DFT results

r²SCAN gives Co₉Ga₈Ge₂ (R3̄m) a volume of 12.1 Å³/atom.
HSE06 predicts that TlBiF6 (Pmn21) has a calculated band gap of 3.74 eV.
r²SCAN predicts that NaPt₂Au₃ (P6/mmm) has a net magnetic moment of 0.00 μB/atom.
r²SCAN predicts that Hf₃TaO₇N (P1) has a formation energy of -3.35 eV/atom.
r2SCAN+rVV10 gives Cs₂InAsCl₆ (Fm3̄m) (gap: own, wavelength: 589, thickness: 500) a birefringence at 589 nm of 0.000.
As measured, SnTe (NaCl type, Fm-3m) has a band gap of 0.3 eV. HSE06 predicts that SnTe (Pnma) has a calculated band gap of 0.47 eV.
r²SCAN gives Ca₂AuAs (Fm3̄m) a volume of 23.6 Å³/atom.
r²SCAN predicts that Ca₂PdH₄ (Imm2) has a density of 3.34 g/cm³, an energy above competing phases of 67 meV/atom and a cohesive energy of 3.09 eV/atom.
r²SCAN predicts that LiAgF3 (Pnma) has a largest atomic moment of 0.49 μB, a magnetisation of 0.00 T and a lead of parallel spins over the best other order of -44 meV per magnetic atom.
HSE06 gives Rb₂SCl₆ (Fm3̄m) a calculated band gap of 2.73 eV.
G0W0@r2SCAN gives HgCdSe2 (C2/c) (start: r²SCAN) a least direct gap by G0W0 from r2SCAN of 1.95 eV and an excess of the least direct gap over the band gap by G0W0 from r2SCAN of 0.06 eV.
In the lab, BaZrF6 (Cmme) shows a volume of 15.02 Å³/atom (293 K, diffraction). GGA-PBE gives BaZrF₆ (P6₃/mmc) a volume of 24.8 Å³/atom.
HSE06 gives LiLaTiO4 (Ama2) a calculated band gap of 5.90 eV.
r²SCAN gives Li3Ni9BC2 (P-62m) a net magnetic moment of 0.00 μB/atom.
r²SCAN gives Li₉Mn₄Ti₃O₁₆ (R3) a calculated least direct gap of 0.55 eV.
HSE06 gives T′-La₂PdO₄ a calculated least direct gap of 1.34 eV.